orthorhombic EuCdGeS4 (Ama2) / HSEsol / calculated VBM–CBM gap: 2.0 eV [observed: band gap 2.5 eV (orthorhombic)]
orthorhombic CeRhAs (Pnma) / vdW-DF-cx / bulk modulus B0: 100 GPa [observed: bulk modulus 70 GPa (250 K, synchrotron powder XRD in a diamond anvil cell to 2.5 GPa)]
β-gallia / BLYP / a: 12.594 angstrom / unit-cell parameter b: 3.111 angstrom / unit cell dimension c: 5.929 angstrom / lattice parameter β: 103.71 ° [observed: a = 12.214, b = 3.037, c = 5.798 Å (beta (monoclinic), on the paper's own axes)]
β-manganese monosulfide (F-43m) / HSEsol / calculated VBM–CBM gap: 3.3 eV
cotunnite-type CaH2 (Pnma) / rVV10 / a: 5.877 angstrom / unit-cell parameter b: 3.548 angstrom / unit cell dimension c: 6.756 angstrom [observed: a = 5.995, b = 3.598, c = 6.806 Å (293 K, diffraction, on the paper's own axes)]
Rb2CuVS4 (Fddd) / DFT (PBE) / volume: 28 Å³/atom [observed: volume 26.55 Å³/atom (293 K, diffraction)]
orthorhombic Bi2I4O13 (P2_12_12_1), structure from r2SCAN relaxation / TASK / calculated minimum vertical gap between the valence and conduction bands: 4.19 eV
α-magnesium bismuthide / r²SCAN+D4 / elastic stiffness constant C33: 79.9 GPa / elastic stiffness constant C44: 15.7 GPa / elastic stiffness constant C66: 18.1 GPa
orthorhombic IrS2 (iridium(IV) sulfide) (Pnma) / DFT-LDA / volume: 16 Å³/atom [observed: volume 16.54 Å³/atom (diffraction)]
monoclinic Ga2S3 (Cc) / HSEsol / formation energy per atom: -0.8 eV per atom [observed: formation enthalpy -516.3 kJ/mol (298 K)]
tetragonal KBH4 (potassium tetrahydroborate) (P4_2/nmc) / DFT (PBE) / a: 4.752 angstrom / unit cell dimension c: 6.672 angstrom [observed: a = 4.684, c = 6.571 Å (diffraction)]
CaTi2O4-type magnesium chromite / SCAN / bulk modulus B0: 208 GPa [observed: bulk modulus 185.4 GPa (with its pressure derivative fixed at 4, by x-ray diffraction under pressure)]
calomel (dimercury dichloride) / HSE06+D3 / calculated VBM–CBM gap: 3.5 eV [observed: band gap 3.5 eV]
manganese metasilicate clinopyroxene / SCAN / isotropic shear modulus: 47.2 GPa / isotropic Young's modulus: 121 GPa / Poisson's ratio (polycrystalline average): 0.284 / elastic stiffness constant C11: 199 GPa / elastic stiffness constant C12: 87.7 GPa / elastic stiffness constant C13: 90.0 GPa
orthorhombic CsDyZnTe3 (Cmcm) / SCAN / volume: 36 Å³/atom [observed: volume 35.46 Å³/atom (153 K, diffraction)]
1T-titanium diselenide / optB86b-vdW / volume: 21 Å³/atom [observed: volume 21.60 Å³/atom (diffraction)]
A15 V3Ge (Pm-3n) / r²SCAN+D3 / a: 4.706 angstrom [observed: a = 4.769 Å (beta-W type (A15), X-ray diffraction)]
413 MAX phase AlTi4N3 / rVV10 / isotropic shear modulus: 148 GPa / isotropic Young's modulus: 354 GPa / Poisson's ratio (polycrystalline average): 0.198 / elastic stiffness constant C11: 395 GPa / elastic stiffness constant C12: 101 GPa / elastic stiffness constant C13: 103 GPa [observed: shear modulus 127 GPa, Young's modulus 310 GPa (polycrystal, under 1 vol% TiN), Poisson's ratio 0.22]
C14 TiCr2 (P6_3/mmc) / r²SCAN+D3 / volume: 13 Å³/atom [observed: volume 14.05 Å³/atom (diffraction)]
rhombohedral bismuth(III) telluride / DFT (PBEsol) / formation energy per atom: -0.2 eV per atom [observed: formation enthalpy -18.7 kcal/mol (rhombohedral, 298 K)]
CaBi2 (Cmcm) / hybrid DFT (HSE06) / Debye temperature TD: 159 K [observed: Debye temperature 157 K (orthorhombic ZrSi2 type, single crystal, calorimetric, low-temperature specific heat in 500 Oe)]
rock-salt NaBr (Fm-3m), on the r2SCAN+rVV10 structure / HISS / calculated minimum vertical gap between the valence and conduction bands: 6.07 eV [observed: band gap 7.5 eV (rock-salt, approximate)]
cubic perovskite barium iridate / r²SCAN+rVV10 (remark: in its own antiferromagnetic order) / total magnetic moment per atom: 0.0 μB per atom [observed: BaIrO3 (9R, C2/m): saturation moment per atom 0.006 μB (single crystal, weak ferromagnetism, approximate, below Tc)]
chalcopyrite CuGaTe2 (I-42d) / vdW-DF2 / bulk modulus B0: 36 GPa [observed: bulk modulus 44 GPa (chalcopyrite)]
hexagonal tungsten carbide / SCAN / elastic stiffness constant C33: 1007 GPa / elastic stiffness constant C44: 318 GPa / elastic stiffness constant C66: 242 GPa [observed: C33 972 GPa (single crystal), C44 328 GPa (single crystal, ultrasonic pulse-echo)]
tetragonal Na3MoO4Cl (P4/nmm) / DFT (PBE) / volume: 17 Å³/atom [observed: volume 16.66 Å³/atom (296 K, diffraction)]
Li2SO4·H2O (P21), on the r2SCAN+D4 structure / DFT (r2SCAN) (remark: of the electrons alone, at long wavelengths) / n: 1.49 / double refraction: 0.0333 [observed: refractive index 1.4838 (single crystal, at 667.8 nm, greatest principal value, 298 K), size of the birefringence 0.024 (single crystal, at 1064 nm)]
Th3P4-type La3Se4 / optB88-vdW / formation energy per atom: -2.1 eV per atom [observed: formation enthalpy -1340 kJ/mol, or -1.984 eV/atom (298 K)]
zinc blende ZnS (F-43m) / SCAN / bulk modulus B0: 83 GPa [observed: bulk modulus 76.5 GPa (sphalerite)]
rhombohedral Li3Al2 (R-3m) / optB88-vdW / volume: 16 Å³/atom
orpiment (diarsenic trisulfide) / PET-MAD (a learned potential that was trained on r²SCAN), at its own relaxed structure and not DFT's / volume: 26 Å³/atom [observed: volume 23.38 Å³/atom (diffraction)]
tetragonal Mo5Si3 (I4/mcm) / DFT (PBE) / formation energy per atom: -0.4 eV per atom [observed: formation enthalpy -74.1 kcal/mol, or -0.402 eV/atom (298 K)]